Y4CGa2 in I4/mmm, tetragonal by SevenNet-0 (machine-learned potential) (remark: doubtful: it relaxed to a cell whose proportions differ from the given one's by over 8%) => volume per atom 25.1 Å³ per atom
Ni4CoSn in C2/m, monoclinic by SevenNet-0 (machine-learned potential) => volume per atom 12.2 Å³ per atom
Cu2HgTiSeTe3 in Cm by SevenNet-0 (machine-learned potential) => volume per atom 28.5 Å³ per atom
HgO in P3221, -1% uniaxial strain along [11-20] by HSE06+D3 => volume per atom 17.2 Å³ per atom [measured: unstrained HgO (Imm2): volume = 16.13 Å³/atom (diffraction)]
YPd2Mg3 in P6/mmm, hexagonal by HSE03 => volume per atom 20.1 Å³ per atom
Fe5B2Si in I4/mcm, tetragonal, [100] axis strained uniaxially by +2.4% by PBEsol => volume per atom 9.4 Å³ per atom
Sn5C4O in Immm, orthorhombic, (001) biaxial strain, ε = -1.5% by MACE-MPA-0 (machine-learned potential) => volume per atom 13.5 Å³ per atom
IrCoNi2Al4 in I4mm by r2SCAN => volume per atom 12.2 Å³ per atom